- tetragonal Ag₃BiS₄ [I4̄2m, tetragonal]: r²SCAN density of states N(E) averaged over approximately E_F ± 0.2 eV 0.415 states/eV per atom
- rhombohedral AlBAsSb [R3m, rhombohedral]: PET-OMAD-S (machine-learned potential) bulk modulus 60 GPa
- orthorhombic BaMg₂O₃ [Immm, orthorhombic], 4 GPa: r²SCAN minimum optical phonon frequency ω_min at the Γ point (imaginary modes negative) 122.7 cm^-1, average lattice thermal conductivity at 300 K 12.70 W/m·K, average κ_L at 300 K (isotopically pure) 12.99 W/m·K
- rhombohedral KRb₂YI₆ [R3̄, rhombohedral]: PBEsol+D3(BJ)-ATM (remark: doubtful: it relaxed to a cell whose proportions differ from the given one's by over 8%) direction-averaged optical dielectric constant 3.534, orientationally averaged refractive index in the long-wavelength limit 1.880, extraordinary minus ordinary refractive index 0.028
- trigonal Sn₅C [P3m1, trigonal]: vdW-DF2 V/N 33 Å³ per atom
- rhombohedral BiIn₃Te₆ [R3m, rhombohedral]: r2SCAN+rVV10 (remark: without LO-TO splitting) highest Γ-point phonon frequency 158 cm^-1
- cubic LiTiPtAl [F4̄3m, cubic], cell parameters taken from LiTiPtIn: HSEsol calculated lowest direct bandgap 1.923 eV
- hexagonal BaTiAs₂ [P6₃/mmc, hexagonal], biaxial ε_∥ = +2.4%, (0001) plane: r²SCAN (remark: without LO-TO splitting) highest Γ-point phonon frequency 243 cm^-1
- Zn4Pd2GaAl [P-6m2]: SevenNet-l3i5 (machine-learned potential) ΔH_f -0.4 eV/atom
- rhombohedral Nb₂Co₃Cu [R3̄m, rhombohedral]: GGA-PBEsol ΔH_f -0.1 eV/atom
- WRuCoNi [Pmmm]: r2SCAN+rVV10 magnetization M 0.3 μB per atom
- tetragonal CaY₂AlO [P4/mmm, tetragonal]: r²SCAN basal-plane ρ_e-ph at 300 K 26.44 micro-ohm cm, c-axis ρ_e-ph at 300 K 34.30 micro-ohm cm, dimensionless electron–phonon coupling λ_el-ph 0.224, electron mean free path at 300 K 8.763 nm
- monoclinic ordered SnCdSe₀.₅Te₁.₅ [Pm, monoclinic]: r²SCAN V/N 34 Å³ per atom
- orthorhombic InCuHfSe₃ [Cmcm, orthorhombic]: PET-OMAD-S (machine-learned potential) ΔH_f -0.8 eV/atom
- InAlP2 [P-4m2], +3% biaxial strain in the (100) plane: GGA-PBEsol calculated electronic band gap 1.0 eV; vs measured: In0.5Al0.5P (zincblende random alloy, F-43m): smallest direct gap = 2.6 eV (film, low-temperature optical absorption)
- tetragonal HfZrIn [P4/nmm, tetragonal], under biaxial strain of -3.6% in the (110) plane, other dimensions fixed: GGA-PBEsol density of states N(E) averaged over approximately E_F ± 0.2 eV 0.866 states/eV per atom, total energy per atom referenced to zero strain 53.39 meV atom⁻¹, half-trace of the in-plane stress tensor (compression negative) -11.73 GPa